First-principles data

Q: What does HSE06 give for RbCa2Ta3O10 [P4/mmm]?
A: The theoretical E_gap is 3.7 eV.

Task: estimate the r²SCAN+rVV10 result for BBe4P [#141].
Answer: volume 10 Å³/atom

Task: estimate the a Pourbaix diagram (r²SCAN, with tabulated energies of ions and oxides) result for the platinum copper antimonide Pt5Cu4Sb [#2].
Answer: fraction of atoms, not counting oxygen and hydrogen, that pass into solution or the gas phase at pH 1 and a potential of 0.8 V 40 %, PBR based on oxygen-containing solid products (pH 1, 0.8 V) 0.3 and aqueous decomposition free energy ΔG_pbx at 0.8 V and pH 1 0.55 eV/atom

Experiment gives BaMgSi (P4/nmm) a volume of 27.88 Å³/atom (diffraction).
Q: What does r2SCAN give for the barium magnesium silicide BaMgSi [#62]?
A: The volume is 28 Å³/atom.

Task: estimate the r2SCAN result for O6SiSr2Zr [#225].
Answer: theoretical E_gap 4.4 eV

Q: What does PBE give for intermetallic Sc2TiPt5 [#123]?
A: The mass per unit volume is 14.13 g/cm³, the energy relative to competing phases is 52 meV/atom, the cohesion energy is 6.18 eV/atom and the density of states at the Fermi level is 0.64 per eV per atom.

As measured, K2S3 (Cmc21) has a density of 2.12 g/cm³ (directly measured, not X-ray density).
Q: What does PBE give for potassium trisulfide (K2S3) [#36]?
A: The mass per unit volume is 2.03 g/cm³ and the cohesion energy is 2.99 eV/atom.

Task: estimate the r2SCAN result for the potassium sodium aluminum hydride K4Na2Al2H11 [#99].
Answer: net magnetic moment μ 0.0 μB per atom